Calculated properties

We ran revTPSS on La10OSe14 [I41/acd] and found that its atomic volume is 26.6 Å3/atom. In experiments on it, the volume is 26.70 Å³/atom (293 K, diffraction).